| formula | symmetry | system | observed | method | cell volume per atom [Å3/atom] |
|---|---|---|---|---|---|
| orthorhombic Nb6 W1 | Fmmm, #69 | -1.2% strain applied along the [100] axis | - | MACE-MPA-0 (machine-learned potential) | 17.9 |
| monoclinic Ge2 N8 Si3 Sn1 | C2, #5 | - | - | r²SCAN | 11.0 |
| monoclinic Cd1 Hg2 O6 Zn3 | Cm, #8 | - | - | TPSS | 14.5 |
| rhombohedral Al4 C6 Hf3 | R-3m, #166 | ε_biax = +1.5% in the (0001) plane | - | PET-OMat-S (machine-learned potential) | 12.3 |
| Mo2SSe3 | P-3m1 | P-3m1 order with 5% unlike pairs | - | PET-OMat-S+D3(BJ) (machine-learned potential) | 19.2 |
| B20 chromium monosilicide | - | ε_biax = +3% in the (001) plane | unstrained CrSi (P213): volume 12.33 Å³/atom (diffraction) | GGA-PBEsol | 12.3 |
| MgLa2ZrO6 | P21/c | -0.75% uniaxial strain along [100] | - | GGA-PBEsol | 13.0 |
| trigonal ordered Hg0.5Zn0.5Se | P3m1, #156 | ε_biax = +1% in the (0001) plane | - | GGA-PBEsol | 25.9 |
| CoAuSn8 | C222 | - | - | MACE-MPA-0 (machine-learned potential) | 24.2 |
| ZrMoC2 | R-3m | - | - | GGA-PBE | 11.5 |
| trigonal In1 Te2 | P-3m1, #164 | ε_biax = -1% in the (001) plane | - | PW91 | 31.3 |
| trigonal As5 O9 Rb3 | P31m, #157 | - | - | GGA-PBEsol | 20.7 |
| Zr2In3Al3 | P-4m2 | - | - | PET-OMAD-S (machine-learned potential) | 19.3 |
| trigonal C3 Ge2 Pb5 | P3m1, #156 | - | - | WC | 23.3 |
| B11 TiCu | - | - | volume 14.22 Å³/atom (diffraction) | r²SCAN | 14.2 |
| tetragonal Co2 Pr5 Sb1 | I4/mcm, #140 | - | - | GGA-PBE | 27.1 |
| tetragonal In1 N5 Sc2 Y2 | I4mm, #107 | ε_biax = -2% in the (001) plane | - | MACE-MPA-0 (machine-learned potential) | 13.1 |
| orthorhombic Ag1 Fe1 Ga2 | Amm2, #38 | - | - | MACE-MPA-0 (machine-learned potential) | 15.4 |
| monoclinic Y2O3 (yttria) | P21/m, #11 | - | Y2O3 (Ia-3): volume 14.81 Å³/atom (diffraction) | GGA-PBEsol | 13.4 |
| monoclinic ordered Ge0.125Si0.875 | Cm, #8 | input geometry with Cm symmetry | - | Tersoff (force field) | 20.3 |
| monoclinic Ag1 Al1 As2 P2 | C2, #5 | under an applied pressure of 1.5 GPa | - | GGA-PBEsol | 19.8 |
| orthorhombic CuS (copper monosulfide) | Cccm, #66 | - | CuS (P63/mmc): volume 17.01 Å³/atom (diffraction) | GGA-PBEsol | 17.4 |
| PdCuAuSn | Pmm2 | -2.4% biaxial strain in the (100) plane | - | GGA-PBEsol | 15.8 |
| Mn2Cd2N | Cmmm | - | - | GGA-PBEsol | 14.4 |
| tetragonal ordered Nb0.4Ta0.6 | I4/mmm, #139 | - | - | GGA-PBEsol | 17.6 |
| tetragonal Ag1 Ba1 Ge1 Li1 Se4 | I-4, #82 | - | - | r²SCAN | 26.3 |
| rhombohedral Fe1 Li2 Ni3 O8 | R-3m, #166 | +3% strain applied along the [0001] axis | - | PET-OMat-S (machine-learned potential) | 9.9 |
| rock-salt ZrN | Fm-3m | - | volume 11.99 Å³/atom (diffraction) | optB88-vdW | 12.3 |
| rhombohedral bismuth(III) selenide | - | - | volume 28.38 Å³/atom (diffraction) | PET-OMat-S+D3(BJ) (machine-learned potential) | 28.3 |
| Zr3NbC4 | R-3m | - | - | GGA-PBE | 12.6 |
| sinoite (disilicon dinitride oxide) | - | +1% strain applied along the [100] axis | unstrained Si2N2O (Cmc21): volume 11.82 Å³/atom (diffraction) | PET-MAD-S 1.6 (machine-learned potential) | 12.0 |
| orthorhombic Nb1 Si8 Ti4 Zr3 | Pmm2, #25 | ε_biax = +1.6% in the (001) plane | - | MACE-MPA-0 (machine-learned potential) | 16.3 |